Calculations on W3Mo5N8 (Pmm2) (Pmm2-ordered, unlike-pair fraction 44%) with r²SCAN+SOC yield an electronic DOS in a window of about ±0.4 eV centered on the Fermi energy of 0.355 states/eV per atom.
Calculations on H2ZnSO5 (P-1) with PBEsol+D3(BJ) (remark: doubtful: the differences between the cells may be largely numerical noise or rounding) yield a hole conductivity effective mass (directional harmonic mean) of 2.056 m_e.
With PBE, we obtain for AlNb4VN6 (P3m1) (remark: doubtful: it includes the strain energy of another functional's geometry) an enthalpy of formation of -1.02 eV/atom.
Calculations on ZrIr4In (F-43m) with PET-OMat-S (machine-learned potential) yield an atomic volume of 17.2 Å3/atom.
With PET-OMat-S (machine-learned potential), we obtain for In4Ga3P6As (Cm) an enthalpy of formation of -0.29 eV/atom.
Calculations on SiGe (P63/mmc) with revPBE yield an electronic DOS in a window of about ±0.2 eV centered on the Fermi energy of 0.370 states/eV per atom.
Calculations on YPtIn (P-62m) with PET-OMat-S (machine-learned potential) yield an atomic volume of 22.0 Å3/atom.
With MACE-MPA-0 (machine-learned potential), we obtain for BaSiO2S (P4/mmm) a lowest ω_opt(Γ) (< 0 if imaginary) of -502.8 cm-1.
Calculations on InGaCuO4 (R3m) (+1% [0001] uniaxial strain) with PW91 yield an electronic DOS in a window of about ±0.2 eV centered on the Fermi energy of 0.343 states/eV per atom, a spin polarization P close to the Fermi level of -85.06 % and a largest on-site spin moment of 0.605 Bohr magnetons.
Calculations on Rb2HfF6 (P-3m1) with PBE yield an average ε∞ of 2.119, a zero-frequency electronic refractive index (directional average) of 1.456, a birefringence (ne − no) of -0.014 and a lowest ω_opt(Γ) (< 0 if imaginary) of -25.42 cm-1.
With PBE, we obtain for CrNiAs (P-62m) (+4.5% shear strain between [11-20] and [1-100]) a net magnetic moment μ of 0.93 μ_B/atom. When CrNiAs (P-62m) is measured, the net moment is 0.37 μB/atom (at 4.2 K, from magnetisation, by an Arrott plot, on a polycrystal).
With MACE-MPA-0 (machine-learned potential), we obtain for SrZrFe4 (F-43m) (P = 4 GPa) an atomic volume of 15.7 Å3/atom.